Computed values

formula	space group	method	thermal expansion at 300 K (a) [ppm/K]	thermal expansion at 300 K (b) [ppm/K]	thermal expansion at 300 K (c) [ppm/K]	lab value
CaNi4O8	R-3m	r2SCAN+U	5.0	5.0	7.8	-
ZrCuSiP	P4/nmm	r2SCAN meta-GGA	9.2	9.2	11.6	-
Ti₄O₅	I4/m	r2SCAN+U	7.9	7.9	5.2	-
LaRh₃B₂	P6/mmm	r2SCAN meta-GGA	3.9	3.9	24.0	-
SnGe₃O₈	Immm	r2SCAN meta-GGA	2.4	5.5	9.4	-
GaF3	R-3c	r2SCAN meta-GGA	28.0	28.0	1.9	-
Y2(CN2)3	C2/m	r2SCAN meta-GGA	15.3	11.8	-0.5	-
V₃B₂	P4/mbm	r2SCAN meta-GGA	5.6	5.6	4.8	-
V₃S₄	C2/m	r2SCAN meta-GGA	11.0	12.3	9.8	-
Chevrel-phase Mo₃Te₄	-	r2SCAN meta-GGA	15.8	15.8	-5.0	-
perovskite SrBiO₃	-	r2SCAN meta-GGA	15.4	3.8	16.9	-
Ni3V2O8	Cmce	r2SCAN+U	9.5	5.5	6.1	linear thermal expansion coefficient = 8 10⁻⁶/K (295 K), linear thermal expansion coefficient = 8.656 10⁻⁶/K (powder, along c, 299 to 873 K, high-temperature X-ray diffraction)
BaGa₄O₇	Pmn2₁	r2SCAN meta-GGA	0.3	6.8	14.2	-
TiP₂	Pnma	r2SCAN meta-GGA	11.0	9.9	9.5	-
tetragonal Mn₃Ge	I4/mmm	r2SCAN meta-GGA	14.5	14.5	36.0	-
sinoite (Si₂ON₂)	-	r2SCAN meta-GGA	-0.5	2.2	1.7	linear thermal expansion coefficient = 4.3 10⁻⁶/K (ceramic, 298 to 1273 K)